Calculated properties

## C2Ge2Mn3Mo (P3m1, No. 156)
SevenNet-l3i5 (machine-learned potential) results
min. optical phonon freq. at Γ (imag. as negative): 60.53 1/cm

## tin sesquioxide (R-3, No. 148), (0001) plane strained biaxially by -1.2%
LDA results
remark: doubtful: it relaxed to a cell whose proportions differ from the given one's by over 8%
min. optical phonon freq. at Γ (imag. as negative): 110.9 1/cm

## HfK2O6Te (Fm-3m, No. 225)
r2SCAN+D3(BJ) results
min. optical phonon freq. at Γ (imag. as negative): 144.4 1/cm
average high-frequency dielectric constant: 3.839
long-wavelength index of refraction (isotropic average): 1.959
Δn (n_e − n_o): 0.000

## Al3Sc2Zn (R-3m, No. 166), (0001) plane strained biaxially by +1.5%
PBEsol results
min. optical phonon freq. at Γ (imag. as negative): 109.9 1/cm

## Ba4Hf3O10 (I4/mmm, No. 139), at 4 GPa
r2SCAN results
min. optical phonon freq. at Γ (imag. as negative): 52.33 1/cm
average high-frequency dielectric constant: 4.229
long-wavelength index of refraction (isotropic average): 2.057
Δn (n_e − n_o): 0.011

## Cu3PtRh2 (Amm2, No. 38), [100]–[010] shear strain: +4.5%
r2SCAN results
min. optical phonon freq. at Γ (imag. as negative): 111.8 1/cm

## monoclinic hafnium oxide (P2_1/c, No. 14), [001]–[010] shear strain: +2.25%
PBEsol results
min. optical phonon freq. at Γ (imag. as negative): 114.3 1/cm
average high-frequency dielectric constant: 4.949
long-wavelength index of refraction (isotropic average): 2.224
measured: HfO2 (monoclinic, P21/c): refractive index = 2.01 (film, at 550 nm, spectroscopic ellipsometry); unstrained HfO2 (phase not stated): electronic permittivity = 4 (from refractive index squared)

## alpha-diplatinum silicide, [110]–[001] shear strain: +5.4%
MACE-MPA-0 (machine-learned potential) results
remark: doubtful
min. optical phonon freq. at Γ (imag. as negative): 148.2 1/cm

## Ag3S3SeV (R3m, No. 160)
r2SCAN results
min. optical phonon freq. at Γ (imag. as negative): 35.74 1/cm
average lattice thermal conductivity at 300 K: 1.715 W m⁻¹ K⁻¹
κ_ph(300 K) perpendicular to the c axis: 1.706 W m⁻¹ K⁻¹
lattice thermal conductivity parallel to c (300 K): 1.733 W m⁻¹ K⁻¹
κ_l,avg (300 K, no isotope scattering): 1.716 W m⁻¹ K⁻¹

## Hg2Be3S3Te2 (R3m)
PBEsol results
min. optical phonon freq. at Γ (imag. as negative): 10.93 1/cm

## monoclinic tungsten trioxide (P2_1/c, No. 14), at 5 GPa
PET-OMAD-S (machine-learned potential) results
min. optical phonon freq. at Γ (imag. as negative): 40.45 1/cm

## Mg2NaRbSb2 (P4mm, No. 99)
SG4 results
min. optical phonon freq. at Γ (imag. as negative): 66.27 1/cm